First-principles data

[rev-vdW-DF2] Mo₃WO₁₂ [Pm, #6], +2% biaxial strain in the (001) plane: calculated band gap Eg = 1.65 eV
[PBE] CoRh₆Mn [P-6m2, #187]: net magnetization = 0.04 Bohr magnetons per atom
[PET-MAD-S 1.6 (machine-learned potential)] SnGeO₄, two-dimensional (2D) nanosheet, +0.8% uniaxial strain along a shortest lattice vector: strain energy = 0.718 meV/atom, 2D uniaxial stress σ (positive in tension) = 1.071 N/m
[PBEsol] MoHfN₂ [P-6m2, #187]: electronic DOS in a window of about ±0.2 eV centered on the Fermi energy = 0.443 states/eV per atom, mean Fermi speed = 4.875 10⁵ m/s
[rev-vdW-DF2] GeSnO2 [P4mm]: volume = 16.0 A^3/atom
[HSE06] In2SbI [P63mc], +2% biaxial strain in the (0001) plane, other dimensions held: calculated band gap Eg = 1.01 eV
[rev-vdW-DF2] In₄C₂Ge [R3m, #160]: electronic DOS in a window of about ±0.2 eV centered on the Fermi energy = 0.319 states/eV per atom
[PBEsol] O3-CrKS₂: formation energy = -0.96 eV per atom
[PBE+D3(BJ)] MgCaCl₄ [C2/m, #12], -1% uniaxial strain along [010]: distance from chlorine to the furthest atom in its first coordination sphere = 2.740 Å, average lateral strain = 0.279 %
[LDA] HfCo2 [Fd-3m], at 6 GPa: softest optical mode frequency at q = 0 (negative if unstable) = 108.0 cm^-1
[r2SCAN] Ti3CoPd2Ge3 [Amm2], -1% uniaxial strain along [001]: volume = 14.8 A^3/atom
[SevenNet-0 (machine-learned potential)] Cu₅Pt [C2/m, #12]: softest optical mode frequency at q = 0 (negative if unstable) = 69.56 cm^-1
[PBEsol] Sn₂Sb₂O₇ [P2₁/c, #14]: orientationally averaged effective hole mass (harmonic average) = 2.489 m_e
[PBE] TiHfGe₂Si₂ [F222, #22]: volume = 16.2 A^3/atom
[PBE+D3(BJ)] WTa₃S₈ [Imm2, #44]: formation energy = -1.10 eV per atom
[PBE] RuMo [P3m1], on the lattice of RuNi: mean nearest-neighbor separation = 2.529 Å, mean bond length between the Mo site and its 12 nearest neighbours = 2.621 Å
[SCAN] Ga4Se3S, sheet, +1% biaxial strain in its plane: electron effective mass m* = 0.21 m_e
[PBEsol] Al₃NiRu₂ [Cmmm, #65] (remark: doubtful: the average over energy may be far from the value at the Fermi level itself, and can even change the other way): electronic DOS in a window of about ±0.2 eV centered on the Fermi energy = 0.255 states/eV per atom
[MACE-MPA-0+D3(BJ) (machine-learned potential)] GeSi₃O₈ [P3, #143]: volume = 16.2 A^3/atom
[GFN1-xTB (tight binding)] CaF2-type CoSi₂, +2% uniaxial strain along [111]: volume = 13.8 A^3/atom; vs experiment: unstrained CoSi2 (Fm-3m): volume = 12.87 Å³/atom (diffraction)
[PBE] LiSi2 [I4/mcm]: electronic DOS in a window of about ±0.2 eV centered on the Fermi energy = 0.324 states/eV per atom
[PBEsol] NbCrN₂ [P4/mmm, #123], spins alternating (110) planes (remark: doubtful): electronic DOS in a window of about ±0.4 eV centered on the Fermi energy = 0.478 states/eV per atom
[HSE06@PBE] Ge₅Si₃ [Pmm2, #25], +1.5% uniaxial strain along [100], other dimensions held: calculated direct gap Eg,dir = 1.037 eV
[r2SCAN] CuAu-ordered GaInP₂ [P-4m2, #115]: softest optical mode frequency at q = 0 (negative if unstable) = 82.20 cm^-1